{"compound": "AlN (aluminium nitride)", "experimental value": "static permittivity = 9.14 (wurtzite, 300 K, reflectivity)", "method": "PBE0", "static dielectric constant": 8.1}
{"compound": "SmCrO3", "space_group": "Pnma", "method": "r2SCAN0", "remark": "4f levels left out", "calculated least direct gap [eV]": 6.06}
{"compound": "Sm2Ti2O5S2", "space_group": "I4/mmm", "method": "vdW-DF-cx", "formation energy [eV per atom]": -3.03}
{"compound": "PbO-type ferrous telluride", "method": "vdW-DF3-opt2", "magnetic moment [μB per atom]": 1.00}
{"compound": "LuAg2", "space_group": "I4/mmm", "system": "r2SCAN-optimized structure", "method": "RPA", "formation energy [eV per atom]": -0.28}
{"compound": "B1 lanthanum monoselenide", "experimental value": "formation enthalpy = -398.5 kJ/mol (298 K)", "method": "DFT-r2SCAN", "formation energy [eV per atom]": -2.25}
{"compound": "YB6", "space_group": "Pm-3m", "experimental value": "Young's modulus = 383 GPa", "method": "r2SCAN+D3", "isotropic shear modulus [GPa]": 88.0, "isotropic Young's modulus [GPa]": 228, "isotropic Poisson's ratio": 0.292, "elastic constant C11 [GPa]": 492, "elastic constant C12 [GPa]": 28.2, "elastic constant C13 [GPa]": 28.2}
{"compound": "NaSmP2S6", "space_group": "P21/c", "method": "BEEF-vdW", "remark": "4f levels left out", "calculated band gap [eV]": 2.83}
{"compound": "stannite copper cadmium tin selenide", "method": "LAK", "formation energy [eV per atom]": -0.49}
{"compound": "hcp Cd", "space_group": "P63/mmc", "experimental value": "bulk modulus = 47.7 GPa", "method": "DFT (LDA)", "bulk modulus [GPa]": 68}
{"compound": "half-Heusler TiPtSn", "method": "r2SCAN0", "calculated band gap [eV]": 2.14}
{"compound": "CoP3", "space_group": "Im-3", "experimental value": "volume = 14.33 Å³/atom (diffraction)", "method": "RPBE", "volume [Å³ per atom]": 14.7}
{"compound": "Ru2TiGe", "space_group": "Fm-3m", "method": "optB86b-vdW", "formation energy [eV per atom]": -0.70}
{"compound": "EuAuSb", "space_group": "P63/mmc", "experimental value": "volume = 26.70 Å³/atom (diffraction)", "method": "PBE+D3", "volume [Å³ per atom]": 25.5}
{"compound": "1T-vanadous chloride", "experimental value": "formation enthalpy = -452 kJ/mol, or -1.56 eV/atom (298 K)", "method": "MS2", "formation energy [eV per atom]": -1.60}
{"compound": "Li2ZrF6", "space_group": "P-31m", "method": "LAK", "remark": "without LO-TO splitting", "highest zone-center phonon [cm⁻¹]": 575}